Simulation summary

[GW (G0W0@PBE)] InAlN2 in P3m1, No. 156, +1.6% biaxial strain in (0001), no Poisson relaxation: computed smallest direct gap = 1.804 eV [experiment: Al0.5In0.5N (alloy, wurtzite, P63mc): optical gap 2.56 eV (film, sputtered on sapphire, degenerate n-type 10^20-10^21 cm-3, Burstein-Moss shifted)]
[r2SCAN] δ′-NbN in P6_3/mmc, No. 194, +2% biaxial strain in (0001), no Poisson relaxation: intrinsic resistivity at 300 K = 21 micro-ohm cm [experiment: unstrained NbN (phase not stated): resistivity 58 μΩ cm]
[PBEsol] Cd3STe2 in I-4m2, No. 119: mean atomic volume = 31 Å³/atom
[PBEsol] cubic SrF2 in Fm-3m, No. 225 (remark: without LO-TO splitting): highest-frequency Γ mode without LO–TO splitting = 284 cm^-1 [experiment: highest zone-centre phonon 383 cm⁻¹ (fluorite, 300 K)]
[PBEsol] cristobalite-type BPO4 in I-4: incompressibility = 57 GPa [experiment: bulk modulus 56 GPa (powder, high-pressure X-ray diffraction)]
[PET-OMAD-S (machine-learned potential)] InBSb2 in P-4m2, No. 115 (remark: without LO-TO splitting): highest-frequency Γ mode without LO–TO splitting = 490 cm^-1
[RPBE] rock-salt ZrC: computed energy band gap = 0.0 eV
[r2SCAN] Nb3Ag in Cmmm, No. 65: average DOS within approximately ±0.2 eV of the Fermi level = 0.708 states/eV per atom, Fermi-surface average of vF = 4.612 10⁵ m/s, Drude plasma energy ħω_p averaged over directions = 5.621 eV, bulk resistivity × MFP, directional mean = 9.786 10⁻¹⁶ Ω m²
[PBEsol+D3] CsAu in Pm-3m, No. 221, ε_[001] = -3.6%, uniaxial: electron band mass = 0.22 mₑ
[PBEsol] CrB-type CaSi in Cmcm, +0.8% biaxial strain in the (001) plane: mean atomic volume = 23 Å³/atom [experiment: unstrained CaSi (Cmcm): volume 24.22 Å³/atom (diffraction)]
[PBEsol+D3] zinc-blende ZnS in F-43m, No. 216: mean atomic volume = 19 Å³/atom [experiment: volume 20.51 Å³/atom (diffraction)]
[PBEsol] TaRuSb in F-43m: ρ = 11.68 g/cm3, mean NN distance = 2.651 Å, unit-cell edge length a = 6.123 Å, Ta-site bond length averaged over the 4 nearest neighbours = 2.651 Å [experiment: a = 6.135 Å (experimental value quoted from Evers et al.)]
[rSCAN] Ga2BAs2Sb in I-4m2, No. 119 (remark: doubtful: it includes the strain energy of another functional's geometry): formation energy from the elements = 0.0 eV/atom
[PBEsol] MgZn2O3 in I4/mmm, No. 139: reciprocal of the direction-averaged inverse hole effective mass = 0.811 mₑ
[LDA] TlInS2 in I4/mcm, No. 140 (remark: doubtful: it includes the strain energy of another functional's geometry): formation energy from the elements = -0.6 eV/atom
[PBEsol] hcp Lu: ρab (phonon-limited, 300 K) = 53.37 micro-ohm cm, ρph(300 K) along c = 24.47 micro-ohm cm, electron-phonon interaction constant lambda = 0.571, 300 K electron mean free path = 2.705 nm [experiment: resistivity 76.6 μΩ cm (in the basal plane, 295 K, handbook value), resistivity 34.7 μΩ cm (along c, 295 K, handbook value), electron–phonon coupling constant 0.31]
[PBEsol] SnSiO4 in I-4, -2.4% uniaxial strain along [001]: minimum optical phonon frequency ω_min at the Γ point (imaginary modes negative) = 121.6 cm^-1
[PBEsol] cubic LiI, at 1 gigapascals (remark: without LO-TO splitting): highest-frequency Γ mode without LO–TO splitting = 185 cm^-1 [experiment: LiI (Fm-3m): highest zone-centre phonon 144 cm⁻¹ (film, far-infrared transmission)]
[PBEsol] PtIn2 in Fm-3m: average DOS within approximately ±0.2 eV of the Fermi level = 0.379 states/eV per atom, Fermi-surface average of vF = 11.33 10⁵ m/s, Drude plasma energy ħω_p averaged over directions = 7.855 eV, bulk resistivity × MFP, directional mean = 9.363 10⁻¹⁶ Ω m²
[r2SCAN] cubic Laves phase CaIr2: ρ = 13.22 g/cm3, mean NN distance = 2.814 Å, unit-cell edge length a = 7.527 Å, Ca-site bond length averaged over the 16 nearest neighbours = 3.155 Å [experiment: a = 7.545 Å (powder)]
[PBE] ZnGeN2 in R-3m, -2.4% biaxial strain in the (0001) plane: computed smallest direct gap = 1.269 eV [experiment: unstrained ZnGeN2 (Pna21): band gap 3.4 eV (photoluminescence)]
[PET-OMAD-S (machine-learned potential)] LiCu in P4/mmm, No. 123: mean atomic volume = 12 Å³/atom
[PBEsol] LiGa3 in Pm-3m, No. 221 (remark: without LO-TO splitting): highest-frequency Γ mode without LO–TO splitting = 318 cm^-1
[PBEsol] AlBPSb in P3m1, No. 156 (remark: doubtful): average high-frequency dielectric constant = 10.78, isotropic average of the lattice thermal conductivity tensor at room temperature = 72.91 W/(m K), lattice contribution to the thermal conductivity normal to the c axis at room temperature = 85.22 W/(m K), lattice thermal conductivity in the c direction at room temperature = 48.30 W/(m K), average lattice thermal conductivity of the isotopically pure crystal at room temperature = 75.34 W/(m K), orientationally averaged refractive index in the long-wavelength limit = 3.283